| compound | symmetry | case | method | remark | result | expt. |
|---|---|---|---|---|---|---|
| AlN | F4̄3m | biaxially strained by +2% in the (111) plane, cell otherwise fixed | DFT-r2SCAN | - | wavenumber of the lowest-lying optical phonon at the Brillouin zone centre (negative if imaginary) 620.0 1/cm | - |
| ordered W₀.₅Mo₀.₅Se₂ | - | two-dimensional (2D) nanosheet | PBE0@PBE | - | calculated energy gap 2.7 eV | - |
| tetragonal perovskite SrHfO₃ | - | - | DFT-PBEsol | - | energy difference ΔE with respect to the Pm3̄m phase -32.27 meV atom⁻¹ | - |
| SnReSe₄ | P3̄m1 | under 1 GPa | rev-vdW-DF2 | - | V/N 23 Å3/atom | - |
| MoP | P6₃/mmc | ε_biax = +2% in the (0001) plane | DFT (LDA) | - | V/N 14 Å3/atom | unstrained MoP (P-6m2): volume = 14.35 Å³/atom (diffraction) |
| ordered AlAs₀.₅Sb₀.₅ | R3m | ε_biax = -1.6% in the (0001) plane | DFT-PBE | - | wavenumber of the lowest-lying optical phonon at the Brillouin zone centre (negative if imaginary) 58.78 1/cm | - |
| Pb₃SnTi₂O₉ | Pmm2 | - | revTPSS | doubtful: it includes the strain energy of another functional's geometry | ΔEf -2.0 eV atom⁻¹ | - |
| YScAl2N4 | Pmm2 | -0.75% biaxial strain in the (100) plane | LAK | - | harmonic mean of the directional hole effective masses 0.445 m₀ | - |